Benchmark for Ga (Cmcm)

Volume
- lab: 18.68 Å³/atom (257 K, diffraction)
- calculated, SOGGA: 17.55 Å³/atom
- calculated, PET-MAD-S 1.6 (machine-learned potential): 18.24 Å³/atom
- calculated, optB88-vdW: 19.97 Å³/atom
- calculated, r2SCAN+D3(BJ): 17.71 Å³/atom
- calculated, MACE-MPA-0 (machine-learned potential): 19.07 Å³/atom
- calculated, rVV10: 20.12 Å³/atom
- calculated, HSE06: 18.58 Å³/atom
- calculated, MS-PBEl: 18.39 Å³/atom
- calculated, MS1: 18.3 Å³/atom
- calculated, PET-OMat-S (machine-learned potential): 19.26 Å³/atom
- calculated, PBEsol: 17.96 Å³/atom
- calculated, LDA: 17.53 Å³/atom
- calculated, r2SCAN: 18.13 Å³/atom
- calculated, WC: 18.25 Å³/atom